Calculated properties

NbSi2Ta2 in P4/mbm, no. 127; PET-OMAD-S (machine-learned potential); atomic volume 15.5 Å³ per atom
HfO6Pb2Zr in P1, no. 1; MS0; atomic volume 14.4 Å³ per atom
CoHfNiSi3 in R3m, no. 160, under 2 GPa pressure; DFT (PBEsol); atomic volume 14.2 Å³ per atom
copper(I) tetracyanoborate (CuBC4N4) in P-43m, no. 215, uniaxial [001] strain of -1.5%; DFT (PBEsol); atomic volume 15.5 Å³ per atom
Ge3Y in Cmcm, no. 63, uniaxial [010] strain of +1%; DFT (PBEsol); atomic volume 20.1 Å³ per atom
Cu2FePd in P4mm, no. 99, uniaxial [100] strain of +2%; DFT (r2SCAN); atomic volume 12.7 Å³ per atom
Cd5Se3Te2 in Imm2, -0.8% biaxial strain in the (010) plane; DFT (r2SCAN); atomic volume 31.0 Å³ per atom
CGe2Pb2Sn in I-4m2, no. 119; WC; atomic volume 26.7 Å³ per atom
MgCd3S2Te2 in Pm; DFT (PBEsol); atomic volume 28.7 Å³ per atom
Bi2Ca2SSr2 in I4/mmm, no. 139, uniaxial [001] strain of -4.5%; DFT (PBEsol); atomic volume 31.8 Å³ per atom
As3GaIn3N in R3m, no. 160; DFT (PBEsol); atomic volume 23.9 Å³ per atom
Co4FeSc5 in P4/mmm, no. 123; DFT (PBEsol); atomic volume 14.5 Å³ per atom
V2AlZn5 in C222; PET-OMat-S (machine-learned potential); atomic volume 14.7 Å³ per atom
weberite-type La3O7Ta, uniaxial [100] strain of +1%; DFT (PBEsol); atomic volume 14.7 Å³ per atom
In2TeSe in Cm; r²SCAN+D3(BJ); atomic volume 33.0 Å³ per atom
AgCsKSb in P2_1/m, no. 11, ε_biax = -3.6% in the (001) plane; MACE-MPA-0 (machine-learned potential); atomic volume 39.1 Å³ per atom
SSeSn4Te2 in R3m, no. 160, ε_biax = +1.2% in the (11-20) plane; optB88-vdW; atomic volume 31.9 Å³ per atom
AlAsSiSe in P3m1, +1% uniaxial strain along [11-20]; DFT (LDA); atomic volume 23.2 Å³ per atom
CdZn3Se4 in P-4m2; MS-PBEl; atomic volume 24.7 Å³ per atom
3R-MoS2 in R3m, -1% uniaxial strain along [1-100]; DFT (LDA); atomic volume 16.7 Å³ per atom; vs observed: unstrained MoS2 (R3m): volume = 17.73 Å³/atom (diffraction)
Ca3As2P in P-62m, +1.5% uniaxial strain along [0001]; DFT (PBEsol); atomic volume 24.9 Å³ per atom
TiS2 in I4/m; GFN1-xTB (tight binding); atomic volume 21.4 Å³ per atom; vs observed: TiS2 (C2/m): volume = 39.12 Å³/atom (diffraction)
CuPt3Y2 in R-3m, no. 166; DFT (LDA); atomic volume 17.2 Å³ per atom
Cl2Cs2I2Sn in I4/mmm, no. 139, ε_biax = +0.8% in the (100) plane; DFT (LDA); atomic volume 39.1 Å³ per atom
Hg2SSe2Zn in Imm2, no. 44; MACE-MPA-0 (machine-learned potential); atomic volume 27.0 Å³ per atom
PdV4 in Fmmm, no. 69; PET-OMat-S (machine-learned potential); atomic volume 13.8 Å³ per atom
B31 nickel monosilicide; hybrid DFT (HSE06); atomic volume 11.8 Å³ per atom; vs observed: volume = 12.10 Å³/atom (diffraction)
beryllium nitride (Be3N2) in P6_3/mmc, no. 194; DFT (LDA); atomic volume 6.6 Å³ per atom; vs observed: Be3N2 (Ia-3): volume = 6.75 Å³/atom (diffraction)
Y3AsSe2 in C2/m; DFT (PBEsol); atomic volume 23.3 Å³ per atom
Al5As2Sb3 in R3m; DFT (LDA); atomic volume 25.9 Å³ per atom
NaLi2BrI2 in I4/mmm, at 4 GPa; AM05; atomic volume 23.2 Å³ per atom
AlInO3 in P6_3/mmc, no. 194; PET-OMAD-S (machine-learned potential); atomic volume 10.9 Å³ per atom